{"compound": "stannite-type Cu2FeGeS4", "observed": "ordered moment = 3.5 μB (for Fe, 4.2 K, powder neutron diffraction)", "method": "r2SCAN meta-GGA", "largest atom-resolved magnetic moment [μB]": 3.21, "μ_0M_s [T]": 0.00, "ferromagnetic stabilization energy relative to the lowest competing magnetic order [meV per magnetic atom]": -14}